Computed values

Compound  Space group  measured  Method  Atomic volume [Å³/atom]
B8P2As2BiSb3  Pm  -  DFT-HSE06  15.4
Pr-Sn compound PrSn2  Cmmm  -  DFT-PBEsol  25.9
Pt5Cu7  C2/m  -  PET-OMat-S (machine-learned potential)  13.6
Pu-Rh compound PuRh3  Pm-3m  volume = 16.11 Å³/atom (diffraction)  DFT-r2SCAN  15.6
Ag6P2TeS7  Pm  -  PET-OMat-S (machine-learned potential)  22.8
hexagonal perovskite RbCoCl3  P6_3/mmc  -  DFT-r2SCAN  25.4
TaIrSi  Pnma  volume = 14.64 Å³/atom (diffraction)  DFT-PBEsol  14.5
Ag2SiTe3  Imm2  -  DFT (LDA)  29.1
MoNi2Si3  R3m  -  PET-OMat-S (machine-learned potential)  13.9
1T'-WTe2  P2_1/m  -  r²SCAN+rVV10  26.3
Bi2SSe2  Pnma  -  SevenNet-l3i5 (machine-learned potential)  28.4
Ti6TaIn5  Cmmm  -  r²SCAN+D3(BJ)  18.3